Calculated properties

HSE12s gives tetragonal Au2LaSbAs (#129) a calculated E_g of 0.00 eV. HSE06 gives Ta2GaC MAX phase (P63/mmc) (+2% biaxial strain in the (0001) plane) a calculated E_g of 0.00 eV. rVV10 gives monoclinic C2N4O4Te3 (#15) a calculated E_g of 0.32 eV. PBEsol+DMFT predicts that C16H24F4CuN2 (C2) has a calculated E_g of 3.47 eV. HSE06 predicts that MnAl (Pm-3m) (+0.5% biaxial strain in the (110) plane) has a calculated E_g of 0.00 eV. r2SCAN predicts that hexagonal Ni3Co2Hf3 (#189) has a calculated E_g of 0.00 eV. HSE06 predicts that tetragonal Zr4HfC4N (#139) has a calculated E_g of 0.00 eV. vdW-DF-C09 predicts that rhombohedral Ni9YLa2 (#166) (+3.38% shear strain between [0001] and [1-100]) has a calculated E_g of 0.00 eV. PBEsol gives monoclinic WRuO5 (#15) (on the lattice of TaWO5) a calculated E_g of 0.00 eV. AM05 gives tetragonal Rh4ZrMg2Ge (#123) a calculated E_g of 0.00 eV. WC gives tetragonal SnCu2MgTe4 (#121) a calculated E_g of 0.00 eV. sX-LDA gives C16H30Si2 (P-1) (at 2 GPa) a calculated E_g of 4.24 eV. HSE06+D3(BJ) predicts that rhombohedral Bi2SbGaS6 (#160) (at 3 GPa) has a calculated E_g of 0.54 eV. rVV10 predicts that monoclinic ordered Mg1.5Cd0.5Hf2Ni3 (#6) (on the lattice of Mg3CdHf4Pt6) has a calculated E_g of 0.00 eV. r²SCAN+rVV10 gives tetragonal Ga2InZn3Co8Ti2 (#139) (on the lattice of Ti2Rh8Zn3InGa2) a calculated E_g of 0.00 eV. LDA predicts that hexagonal Ni3Hf3Ge2Si (#189) (on the lattice of Hf3Ti3Ge2Si) has a calculated E_g of 0.00 eV. mBJ predicts that In3Ga4AlN8 (Pm) has a calculated E_g of 1.87 eV. HSE06 gives tetragonal NiCoFe2Cu (#99) a calculated E_g of 0.00 eV. BLYP predicts that Cs3WO8 (I-42m) has a calculated E_g of 0.00 eV. rev-vdW-DF2 predicts that skippenite (Bi2Se2Te) (#166) has a calculated E_g of 0.52 eV. Experimentally, Bi2Se2Te (alloy, R-3m) has a band gap of 0.25 eV (ARPES at 10-80 K). evGW0@r²SCAN predicts that trigonal Mg6Ca3Sb2PAs3 (#157) has a calculated E_g of 2.18 eV. PBEsol predicts that cubic InTi3N (#221) (+2% biaxial strain in the (001) plane) has a calculated E_g of 0.00 eV. LDA gives triclinic ordered MgSi0.5Ge0.5O3 (#1) (+1.5% uniaxial strain along [001]) a calculated E_g of 0.80 eV. HSE06 gives Co2Cu5Ni5 (C2/m) (on the lattice of Co2Pt5Ni5) a calculated E_g of 0.00 eV.